| compound | space group | case | theory | volume [Å³ per atom] | expt. |
|---|---|---|---|---|---|
| KScSn2O6 | Amm2 | at 16 GPa | DFT (PBEsol) | 12 | - |
| KFeF4 | #63 | - | PBE+U | 16 | KFeF4 (Pmn21): volume 15.11 Å³/atom (diffraction) |
| wurtzite InAs | #186 | -3% biaxial strain in the (0001) plane | DFT (LDA) | 26 | unstrained InAs (F-43m): volume 27.79 Å³/atom (diffraction) |
| Sr2HfSnO6 | #87 | - | TPSS | 14 | - |
| CaAl2PbO6 | #123 | at 1.5 GPa | DFT (PBEsol) | 10 | - |
| LiRhPtBi | #216 | at 9 GPa | DFT (PBE) | 16 | - |
| Ru4Ge3Sn | #146 | +1.6% biaxial strain in the (0001) plane | DFT (PBEsol) | 15 | - |
| PdNb2S3Se3 | #8 | +1.6% uniaxial strain along [010] | PBE+D3(BJ) | 20 | - |
| Sn3N4 | #159 | - | DFT (PBEsol) | 17 | - |
| Cd4Se3Te | P3m1 | +1.5% uniaxial strain along [0001] | PET-OMat-S+D3(BJ) (machine-learned potential) | 30 | - |
| SrCu2Ga | #166 | - | DFT (PBE) | 21 | volume 20.96 Å³/atom (diffraction) |
| ZrTiO4 | #115 | - | PBEsol+U | 10 | - |